## orthorhombic TaRu2(001) (space group Pnma, No. 62)
r²SCAN results
specific surface energy: 2.87 J m-2

## η-phase (Nb3Ni2Si)
r²SCAN results
G: 64 GPa
elastic modulus (E): 174 GPa

## orthorhombic Bi16Mg7PtO48(010) (space group Fmmm, No. 69)
r²SCAN results
specific surface energy: 0.91 J m-2

## monoclinic HgAu2GeTe3S (space group Cm, No. 8)
r2SCAN+rVV10 results
volume per atom: 28.3 Å3/atom

## monoclinic HfSi2O6 (space group C2/c, No. 15), interstitial nitrogen atom
r²SCAN results
remark: with one O atom pushed out of its site
relaxation volume Ω_rel of an interstitial nitrogen atom: 9.1 Å^3

## orthorhombic ScInN2 (space group Pmma, No. 51)
r²SCAN results
formation energy per atom: -1.00 eV atom⁻¹

## rhombohedral La9Al5Se21 (space group R3, No. 146)
PBEsol ΔSCF, scaled to measurement results
estimated position of the lowest-energy 4f–5d absorption of trivalent cerium: 2.96 eV

## V2GaN MAX phase
HSE results
calculated band gap: 0.00 eV

## monoclinic Cu2ZnSiTe3S (space group Cm, No. 8), bismuth at the silicon position
r2SCAN, against HSE06's band edges results
donor ionisation energy (E_C − E_D): 0.93 eV
defect acceptor level above the valence band edge: 0.49 eV
energy separation between the deepest defect level and the nearest band edge: 0.49 eV
defect-related photoluminescence (PL) peak energy: 0.47 eV
classical energy barrier to non-radiative capture at the defect: 0.36 eV

## tetragonal Zn5In2S8(213) (space group I-4m2, No. 119)
r²SCAN results
specific surface energy: 0.63 J m-2

## monoclinic Sc8Te3 (space group C2/m, No. 12)
r2SCAN+rVV10 results
formation energy per atom: -0.78 eV atom⁻¹

## LaFe2Si2 (space group I4/mmm)
GGA-PBEsol results
mean formation energy of a set of vacancies: 2.59 eV